Task: estimate the PBEsol result for trigonal Ga2Zn2ScSr [P-3m1, trigonal].
Answer: elastic constant C33 89.62 GPa, elastic constant C44 35.39 GPa, Poisson's ratio (Voigt–Reuss–Hill average) 0.204, longitudinal acoustic velocity (polycrystalline average) 4.729 km s⁻¹, transverse acoustic velocity v_T in polycrystalline form 2.885 km s⁻¹ and Debye temperature Θ_D from the average sound velocity 347.7 K

Task: estimate the PBEsol result for orthorhombic Mg3SSeTe [Imm2, orthorhombic].
Answer: static dielectric constant ε_0 8

Task: estimate the PBEsol result for tetragonal Pt3Sc2Ca [P4/mmm, tetragonal].
Answer: formation energy -1.1 eV atom⁻¹

Task: estimate the HSEsol result for tetragonal Pt8IrCo [P4/m, tetragonal] (remark: doubtful).
Answer: ΔH_mix relative to CoPt4 (I4/m) and IrPt4 (I4/m) -10.87 meV per atom

Task: estimate the PBEsol result for cubic ordered Mg0.75Hg0.25Te [P-43m, cubic] (at p = 4 GPa).
Answer: calculated direct gap E_g,dir 1.333 eV

Task: estimate the PBEsol result for tetragonal SnMgLi2Se4 [I-4, tetragonal].
Answer: static dielectric constant ε_0 8

Q: What does PET-MAD-S 1.6 (machine-learned potential) give for RbCsCaH4 [I4mm] (remark: without LO-TO splitting)?
A: The maximum zone-center phonon frequency (no LO-TO splitting) is 1098 1/cm.

Task: estimate the r²SCAN result for tetragonal Au3RhHf2 [P4mm, tetragonal] (uniaxially strained by +0.5% along [110]).
Answer: electronic density of states near the Fermi level (within about 0.2 eV) 0.410 states/eV per atom, total energy per atom referenced to zero strain 0.327 meV per atom and σ (uniaxial, tension positive) 1.256 GPa

Q: What does PBEsol give for tetragonal AgInTe2 (silver indium ditelluride) [P-4m2, tetragonal]?
A: The Debye temperature Θ_D from the average sound velocity is 158.6 K.
Experimentally, AgInTe2 (chalcopyrite, I-42d) has a Debye temperature of 156 K (calorimetric, 0 K value, low-temperature specific heat).

Task: estimate the PET-OMat-S+D3(BJ) (machine-learned potential) result for KLi2Sb [R3m].
Answer: average volume per atom 29 Å^3/atom

Q: What does LDA give for cubic trisodium antimonide ((001)-plane biaxial strain: +1.5%)?
A: The calculated direct gap E_g,dir is 0.588 eV.
When Na3Sb (hexagonal, Na3As type, P63/mmc) is measured, the band gap is 1.1 eV (n-type).

Q: What does PBEsol give for orthorhombic HgTi [Pmma, orthorhombic]?
A: The electronic density of states near the Fermi level (within about 0.2 eV) is 0.922 states/eV per atom, the average Fermi velocity is 2.743 10⁵ m/s, the spin polarisation near the Fermi level is -16.46 % and the max. atomic spin moment m_s is 0.964 μ_B.

Task: estimate the LDA result for trigonal AgAuBr6 [P312, trigonal].
Answer: average volume per atom 25 Å^3/atom

Q: What does PBEsol give for monoclinic Ag2BaGeS2Te2 [C2, monoclinic] (remark: without LO-TO splitting)?
A: The maximum zone-center phonon frequency (no LO-TO splitting) is 370 1/cm.

Task: estimate the r²SCAN result for ScPdAg [Cmcm] (+4.5% shear strain between [010] and [100]) (remark: without LO-TO splitting).
Answer: maximum zone-center phonon frequency (no LO-TO splitting) 243 1/cm

Q: What does optB88-vdW give for trigonal BiTa2K3O9 [P-3m1, trigonal] (remark: doubtful: it includes the strain energy of another functional's geometry)?
A: The formation energy is -2.4 eV atom⁻¹.

Task: estimate the r²SCAN+rVV10 result for TiMo3Se2Te6 [P3m1] (+2% uniaxial strain along [1-100]).
Answer: frequency of the lowest Γ-point optical mode (negative values denote imaginary frequencies) 14.00 1/cm

Q: What does r²SCAN+D3(BJ)-ATM give for post-perovskite magnesium metagermanate?
A: The average volume per atom is 9 Å^3/atom.
In the lab, MgGeO3 (C2/c) shows a volume of 10.88 Å³/atom (293 K, diffraction).

Q: What does PBEsol give for hexagonal CuSiNS [P63mc, hexagonal]?
A: The formation energy is 0.5 eV atom⁻¹.

Q: What does PET-OMAD-S (machine-learned potential) give for tetragonal AlRu2Sc3 [P4/mmm, tetragonal] (remark: without LO-TO splitting)?
A: The maximum zone-center phonon frequency (no LO-TO splitting) is 326 1/cm.

Task: estimate the r²SCAN result for Ba2CuAu [R3m] (on the lattice of Ba2CuZn).
Answer: average nearest-neighbor distance ⟨d_NN⟩ 2.988 Å and average of the 3 shortest interatomic distances from the Au site 2.612 Å

Q: What does EAM (force field) give for CuPt [P4/mmm]?
A: The frequency of the lowest Γ-point optical mode (negative values denote imaginary frequencies) is 152.9 1/cm.

Q: What does PBEsol give for MgTaAu2 [I4/mmm]?
A: The average volume per atom is 17 Å^3/atom.

Q: What does r²SCAN give for tetragonal yttrium oxide fluoride [P4/nmm, tetragonal]?
A: The frequency of the lowest Γ-point optical mode (negative values denote imaginary frequencies) is 135.6 1/cm, the direction-averaged optical dielectric constant is 3.207, the zero-frequency electronic refractive index (directional average) is 1.791 and the birefringence (n_e − n_o) is -0.122.
When it is measured, the refractive index is 1.728 (tetragonal, at 589 nm, middle principal value).

Q: What does PBEsol+D3(BJ) give for trigonal MgSr2H6 [P-3m1, trigonal]?
A: The average volume per atom is 11 Å^3/atom.

Q: What does EAM (force field) give for W2AuPd3 [Pmm2] (remark: without LO-TO splitting)?
A: The maximum zone-center phonon frequency (no LO-TO splitting) is 175 1/cm.

Task: estimate the r²SCAN result for TiPdSi [F-43m].
Answer: Poisson's ratio (Voigt–Reuss–Hill average) 0.323, longitudinal acoustic velocity (polycrystalline average) 6.330 km s⁻¹, transverse acoustic velocity v_T in polycrystalline form 3.236 km s⁻¹ and Debye temperature Θ_D from the average sound velocity 422.6 K

Q: What does LDA give for monoclinic ordered Ti2As0.5Sb0.5Bi [P2/m, monoclinic]?
A: The calculated band gap E_g is 0.0 eV.

Task: estimate the r²SCAN result for monoclinic ordered CdGeP1.5Sb0.5 [C2, monoclinic].
Answer: formation energy -0.1 eV atom⁻¹

Task: estimate the PBEsol result for trigonal Hf3ScN2S2 [P3m1, trigonal].
Answer: B_0 186 GPa

Task: estimate the MACE-MPA-0 (machine-learned potential) result for tetragonal InCsSe2 [I-4m2, tetragonal].
Answer: Voigt–Reuss–Hill shear modulus 11.31 GPa, Hill-averaged Young's modulus 29.25 GPa, elastic constant C11 47.63 GPa, elastic constant C12 8.01 GPa, elastic constant C13 15.55 GPa and elastic constant C33 38.98 GPa

Task: estimate the PET-OMAD-S (machine-learned potential) result for monoclinic Ti2CuSb2P [Cm, monoclinic] (remark: doubtful: it relaxed to a cell whose proportions differ from the given one's by over 8%).
Answer: B_0 100 GPa